Calculated properties

r²SCAN+rVV10 gives the NaGeSbO5(100) surface (space group C2/c) a VBM depth below vacuum of 6.90 eV.

AMSET without the carriers' screening of phonons (r²SCAN's bands fitted to HSE06's, with spin-orbit coupling) gives SrPb2SnTe4 (strontium lead tin telluride) (space group R-3m) (temperature: 900, bands: hse06, carriers: holes, doping: 19) an AMSET hole drift mobility at T = 900 K of 6 cm2/V·s, a second-best-axis μ_p at 900 K computed with AMSET of 8 cm2/V·s, a relative contribution of polar optical phonons to hole scattering in the pure crystal at 900 K of 96 %, a polar optical phonon scattering rate of holes in the pure crystal at 900 K of 383.5 per ps, a hole mobility at p = 10¹⁹ cm⁻³ and 900 K (AMSET) of 6 cm2/V·s and an AMSET electrical conductivity at 900 K for a hole concentration of 10¹⁹ cm⁻³ of 9 S/cm.

DD-r²SCANH with spin-orbit coupling gives LaTaN3 (space group C2/m) a difference between the lowest direct and fundamental band gaps (E_dir − E_g) in DD-r2SCANH of 0.21 eV.

DD-r²SCANH with spin-orbit coupling gives ZnAlON (space group Pmc21) a theoretical band gap of 4.43 eV.

r²SCAN+U gives olivine NiMgSiO4 a min. optical phonon freq. (Γ point) of 111 cm-1.

RPBE predicts that In6WO12 (indium tungsten oxide) (space group R-3) (compare: mixture) has a volume V from the Hammer–Hansen–Nørskov functional (RPBE) of 13.13 A^3/atom and a RPBE formation energy of -1.497 eV per atom. As measured, it has a volume of 12.19 Å³/atom (diffraction).

DFT (r2SCAN) predicts that the (010) surface of CuAlTeSe (space group Cc) has a specific surface energy of 0.39 J m⁻².

r²SCAN+rVV10, from the Fermi surface predicts that Ag2Zn3 (space group C2/m) has a ⟨ħω_p⟩ of 8.08 eV.